Computed values

triclinic Hf1 O5 Te1 [P-1]
functional: r2SCAN
calculated electronic band gap: 3.14 eV

orthorhombic Ca2 O5 Sc2 [Pbam]
functional: HSE06
calculated electronic band gap: 4.97 eV

rhombohedral Al6 Mg11 O32 Ti6 [R-3m]
functional: r²SCANh
calculated electronic band gap: 4.50 eV

trigonal Lu2 N3 Y1 [P-3m1]
functional: HSE06
calculated electronic band gap: 0.93 eV

monoclinic N3 O2 P2 Sc1 [P2_1/c]
functional: HSE06
calculated electronic band gap: 4.50 eV

triclinic As5 H3 S4 [P1]
functional: HSE06
calculated electronic band gap: 2.69 eV

rhombohedral Ga1 La1 O6 Sr1 Ti1 [R3]
functional: r2SCAN
calculated electronic band gap: 3.70 eV

monoclinic I2 O1 Sn2 [C2/m]
functional: HSE06+D3
calculated electronic band gap: 1.76 eV

orthorhombic C5 Cs1 [Cmmm]
functional: HSE06
calculated electronic band gap: 0.00 eV

monoclinic Ga1 Mo2 Si5 W1 [C2]
functional: r2SCAN
calculated electronic band gap: 0.00 eV

rhombohedral Hf1 O3 Pb1 [R-3]
functional: HSE06
calculated electronic band gap: 4.09 eV
experimental value: Hf1 O3 Pb1 (perovskite, Pbam): band gap 3.4 eV (optical measurement)

triclinic Mg1 Mo1 O4 [P-1]
functional: HSE06
calculated electronic band gap: 5.57 eV
experimental value: Mg1 Mo1 O4 (C2/m): optical gap 4.97 eV (the energy at which the edge's Urbach tails converge, from 100 to 500 K, by optical absorption, on a single crystal)

cristobalite-type BPO4 [I-4]
functional: HSE06
calculated electronic band gap: 9.59 eV

monoclinic Cs4 Ge1 Si2 Sn1 [C2/c]
functional: r²SCAN+rVV10
calculated electronic band gap: 1.08 eV

triclinic Ge3 K2 Sr14 Te9 [P1]
functional: HSE06
calculated electronic band gap: 1.67 eV

monoclinic Ir2 La5 O12 [C2/m]
functional: HSE06
calculated electronic band gap: 0.80 eV

Zn4Be12PoSe15 [Cm]
functional: r²SCANh
calculated electronic band gap: 3.18 eV

orthorhombic Ge1 N4 Sn1 Zn2 [Pmn2_1]
functional: DD-r²SCANH with spin-orbit coupling
calculated electronic band gap: 2.18 eV

1T-CrTe2 [P-3m1]
functional: r²SCAN+rVV10
calculated electronic band gap: 0.00 eV

tetragonal Bi1 Sr1 Tc3 Zr4 [P4/nmm]
functional: r2SCAN
calculated electronic band gap: 0.00 eV

BaPoO3 [Pnma]
functional: HSE06
calculated electronic band gap: 0.45 eV

cubic Bi2 S4 Zn1 [Fd-3m]
functional: G0W0 with spin-orbit coupling
calculated electronic band gap: 0.85 eV

NaCuHfSe3 [Pnma]
functional: HSE06
calculated electronic band gap: 1.13 eV
experimental value: NaCuHfSe3 (P21/m): band gap 1.3 eV (powder, diffuse reflectance)

rhombohedral B1 Se8 Ta4 [R3m]
functional: r2SCAN
calculated electronic band gap: 0.00 eV

Tl2S [Fd-3m]
functional: HSE06
calculated electronic band gap: 0.74 eV
experimental value: Tl2S (R-3): band gap 1.0 eV (approximate)

triclinic Ca2 Mg2 O12 Pb2 Te1 W1 [P1]
functional: HSE06
calculated electronic band gap: 3.92 eV

AcVO4 [Pna21]
functional: HSE06
calculated electronic band gap: 5.45 eV

triclinic Cl8 F4 H12 N3 Rb1 Sn4 [P1]
functional: HSEsol
calculated electronic band gap: 3.78 eV

cubic Hf1 Ni7 [Fm-3m]
functional: r2SCAN
calculated electronic band gap: 0.00 eV

Cs6Cu12ScTi2Mo2ReTe8Se12S4 [Pm]
functional: HSE06
calculated electronic band gap: 0.53 eV

tetragonal Ba1 O4 Sr1 [P4/mmm]
functional: HSE06
calculated electronic band gap: 4.08 eV

Cs3C14 [P-1]
functional: HSE06
calculated electronic band gap: 0.00 eV